Calculated properties

Calculations on Li2PbPAs in P4mm with PET-MAD-S 1.6 (machine-learned potential) yield a V/N of 21.4 Å^3/atom.

Calculations on TaWS4 in P2/m with rev-vdW-DF2 yield a V/N of 18.3 Å^3/atom.

Calculations on Ge3C5 in P-43m with r2SCAN yield a V/N of 10.2 Å^3/atom.

Calculations on quartz (silicon dioxide) in P3221 with PBEsol yield a V/N of 12.9 Å^3/atom. Experiment gives it a volume of 12.54 Å³/atom (diffraction).

Calculations on LuAP (LuAlO3) in R3m (ε_biax = -1% in the (0001) plane) with PET-OMat-S (machine-learned potential) yield a V/N of 11.3 Å^3/atom.

Calculations on PtCu4Al2 in R3m (+1.6% uniaxial strain along [0001]) with PET-OMAD-S (machine-learned potential) yield a V/N of 13.2 Å^3/atom.

Calculations on CaCdHg6S8 in P-42m (4 GPa) with PBE yield a V/N of 25.6 Å^3/atom.

With LDA, we obtain for CdCl2 in R-3m a V/N of 23.4 Å^3/atom. When it is measured, the volume is 24.94 Å³/atom (diffraction).

Calculations on trigonal tellurium (ε_biax = -1% in the (0001) plane) with PET-OMat-S (machine-learned potential) yield a V/N of 34.8 Å^3/atom. Measurements on unstrained Te (P3221) find a volume of 33.77 Å³/atom (diffraction).

With GFN1-xTB (tight binding), we obtain for PbGa5P4 in R3m a V/N of 25.1 Å^3/atom.

With PBE, we obtain for ordered Ge0.875Si0.125 in Pmm2 a V/N of 23.6 Å^3/atom.

With PBE+U, we obtain for CaLaCrO4 in Cmcm a V/N of 13.1 Å^3/atom.

With PET-OMat-S (machine-learned potential), we obtain for alpha-cobalt sulphate a V/N of 11.5 Å^3/atom. Measurements on CoSO4 (Pnma) find a volume of 11.45 Å³/atom (diffraction).

Calculations on CaIn2 in P63/mmc (ε_biax = +1.2% in the (0001) plane) with MACE-MPA-0 (machine-learned potential) yield a V/N of 27.6 Å^3/atom.

With PBEsol, we obtain for RuCo3Si8 in R-3m (2 GPa) a V/N of 12.9 Å^3/atom.

With PBEsol, we obtain for ordered InP0.25Sb0.75 in P-4m2 a V/N of 32.2 Å^3/atom.